Q: What does BEEF-vdW give for NiPt3Al8 (#221)?
A: The compression modulus is 121 GPa.

Task: estimate the r²SCAN+D3(BJ) result for Pt2Cu3 (#166).
Answer: near-Fermi-level density of states (DOS, window half-width ≈ 0.2 eV) 0.349 states/eV per atom

Task: estimate the r2SCAN meta-GGA result for MgHg6Te7 (#160) ([0001] axis strained uniaxially by -0.8%).
Answer: volume 35.1 Å³ per atom

Q: What does r²SCAN+D3(BJ)-ATM give for CaY2Pt2Au (I4mm)?
A: The formation energy is -1.11 eV/atom.

Q: What does r2SCAN meta-GGA give for Sn3Si4 (#166)?
A: The near-Fermi-level density of states (DOS, window half-width ≈ 0.4 eV) is 0.039 states/eV per atom.

Q: What does r2SCAN meta-GGA give for PtAg5 (#10)?
A: The lattice parameter a is 4.089 Å, the lattice parameter b is 4.080 Å, the unit cell dimension c is 6.388 Å, the ρ is 12.08 g/cm^3, the mean NN distance is 2.854 Å and the avg. distance from Pt to its 12 NNs is 2.867 Å.

Q: What does HSE06 hybrid DFT give for Ba2Zn4Bi3P (#21) (+1.5% biaxial strain parallel to (001))?
A: The average in-plane stress (σ_xx + σ_yy)/2 (tensile > 0) is 1.299 GPa.

Q: What does r2SCAN meta-GGA give for Sc2Ru2Al (#71)?
A: The volume is 17.6 Å³ per atom.

Task: estimate the r2SCAN meta-GGA result for RbK2LaBr6 (#146).
Answer: ρ 3.109 g/cm^3, mean NN distance 3.062 Å, lattice parameter a 8.217 Å, unit cell dimension c 21.43 Å and average distance from the Br site to its 4 nearest neighbors 3.259 Å

Task: estimate the r2SCAN meta-GGA result for sodium lutetium sulfide (NaLuS2) (#166).
Answer: lattice parameter a 3.885 Å, unit cell dimension c 19.82 Å, ρ 5.038 g/cm^3, mean NN distance 2.739 Å and avg. distance from Na to its 6 NNs 2.889 Å
Measurements on it find a = 3.891, c = 19.85 Å (300 K, diffraction).

Q: What does DD-r²SCANH give for Ba2CdO3 (#71)?
A: The computed min. direct gap is 3.861 eV.

Q: What does WC give for Li6NO5I (#216)?
A: The formation energy is -1.60 eV/atom.

Q: What does DFT (PBEsol) give for wurtzite-kesterite silver zinc tin sulfide (+0.75% biaxial strain parallel to (001))?
A: The strain energy per atom is 0.691 meV per atom and the average in-plane stress (σ_xx + σ_yy)/2 (tensile > 0) is 0.665 GPa.

Q: What does DFT (PBEsol) give for ZnGa2SnAs4 (I-42m)?
A: The formation energy is -0.23 eV/atom.

Task: estimate the MVS result for AgHS (#39) ((100) plane strained biaxially by +1.5%, remaining dimensions unchanged).
Answer: computed min. direct gap 2.990 eV

Task: estimate the r2SCAN meta-GGA result for InGaN2 (#10).
Answer: volume 11.1 Å³ per atom

Task: estimate the LDA (VWN) result for Zr3Ga (Pmmn) (on the lattice of Ti3Ga).
Answer: computed bandgap energy 0.00 eV

Task: estimate the PET-MAD-S 1.6 (machine-learned potential) result for SrAuAs (P-6m2).
Answer: formation energy -1.05 eV/atom

Q: What does HSE06 hybrid DFT give for barium nickelate (BaNiO3) (#186) ([11-20] axis strained uniaxially by -1.5%)?
A: The computed bandgap energy is 3.17 eV.

Q: What does PET-MAD-S 1.6 (machine-learned potential) give for TaTiW8 (P-1)?
A: The lowest ω_opt(Γ) (< 0 if imaginary) is 119.1 cm⁻¹.

Q: What does SCAN give for ZrPtGe (#216)?
A: The computed min. direct gap is 1.901 eV.

Q: What does PET-MAD-S 1.6 (machine-learned potential) give for Sc3ZrAs2 (#115)?
A: The compression modulus is 83 GPa.

Task: estimate the r2SCAN meta-GGA result for Sn2Hg3Se2Te3 (#160).
Answer: ρ 8.241 g/cm^3, mean NN distance 2.964 Å, lattice parameter a 4.294 Å, unit cell dimension c 52.24 Å and average distance from the Hg site to its first coordination shell 3.002 Å

Q: What does DFT (PBEsol) give for HfMoB4 (Immm)?
A: The resistivity ρ at 300 K is 13.4 uOhm cm.

Q: What does DFT (PBEsol) give for In5GaAs2P2Sb2 (#5)?
A: The G_VRH is 25.99 GPa, the aggregate Young's modulus Y (VRH) is 67.39 GPa, the highest Γ-point phonon frequency of the simulation cell is 310.1 cm⁻¹, the formation energy referenced to the C222 phases of In5GaP4Sb2 and In5GaAs4Sb2 is 0.138 meV per atom, the polycrystalline Poisson's ratio ν (Hill average) is 0.296 and the estimated Vickers hardness (empirical correlation) is 3.925 GPa.

Task: estimate the DFT (PBEsol) result for GaAlAsSb (#26) (remark: without LO-TO splitting).
Answer: highest phonon wavenumber at q = 0 (without LO–TO splitting) 347 cm⁻¹

Q: What does HSE06 hybrid DFT give for Heusler TiNi2In?
A: The lowest ω_opt(Γ) (< 0 if imaginary) is 104.2 cm⁻¹.

Task: estimate the BLYP result for CoSb2 (I4/mcm) (remark: without LO-TO splitting).
Answer: highest phonon wavenumber at q = 0 (without LO–TO splitting) 135 cm⁻¹

Task: estimate the r²SCAN+D3(BJ) result for CaLaAsSe (#160) (remark: without LO-TO splitting).
Answer: highest phonon wavenumber at q = 0 (without LO–TO splitting) 218 cm⁻¹

Task: estimate the HSE06 hybrid DFT result for In4AlPSb4 (R3m).
Answer: formation energy -0.22 eV/atom

Q: What does PET-OMAD-S (machine-learned potential) give for CaAuP (#194)?
A: The G_VRH is 39.49 GPa, the aggregate Young's modulus Y (VRH) is 100.4 GPa, the polycrystalline Poisson's ratio ν (Hill average) is 0.271, the longitudinal acoustic velocity (polycrystalline average) is 4.143 km/s, the aggregate shear-wave velocity V_S is 2.321 km/s and the elastic Debye temperature θ_D is 282.2 K.

Task: estimate the PET-MAD-S 1.6 (machine-learned potential) result for HfRu2Sb (#123).
Answer: G_VRH 75.54 GPa, aggregate Young's modulus Y (VRH) 197.4 GPa, second-order elastic constant C11 243.1 GPa, second-order elastic constant C12 123.7 GPa, second-order elastic constant C13 134.3 GPa and second-order elastic constant C33 264.2 GPa